Compound & Space group & System & Method & Remark & Volume [Å^3/atom] & observed \\
\hline
ZrGeO₄ & P4̄m2, tetragonal & - & DFT-LDA & - & 10 & ZrGeO4 (I41/a): volume 10.41 Å³/atom (diffraction) \\
Zn₂SSe & R3m, rhombohedral & - & MACE-MPA-0 (machine-learned potential) & - & 22 & - \\
wurtzite AlSb & P63mc & - & PET-OMat-S (machine-learned potential) & - & 30 & AlSb (F-43m): volume 28.86 Å³/atom (diffraction) \\
ScTl₂GaSe₄ & P2/m, monoclinic & - & DFT (PBEsol) & - & 25 & - \\
CoCu & C2/m, monoclinic & - & DFT (PBEsol) & - & 11 & - \\
rutile TiO₂ & P4₂/mnm, tetragonal & biaxial ε_∥ = -2%, (001) plane & PET-OMat-S+D3(BJ) (machine-learned potential) & - & 10 & unstrained TiO2 (P42/mnm): volume 10.41 Å³/atom (diffraction) \\
ZrBeSi & P6₃/mmc, hexagonal & - & CHGNet 0.3.0 (machine-learned potential) & - & 15 & - \\
NbVO₄ & Cmmm, orthorhombic & biaxial ε_∥ = +0.75%, (001) plane & DFT (PBEsol) & not the ground state & 11 & - \\
Al₃PAsSb & P3m1, trigonal & - & PET-OMAD-S (machine-learned potential) & - & 24 & - \\
HfZrGe₂O₈ & C222, orthorhombic & - & SevenNet-0+D3(BJ) (machine-learned potential) & - & 13 & - \\
HfTiGe₂ & Pmma, orthorhombic & - & DFT-LDA & - & 17 & - \\
InGaSeTe & Ima2, orthorhombic & biaxial ε_∥ = +1%, (001) plane & MACE-MPA-0 (machine-learned potential) & - & 30 & - \\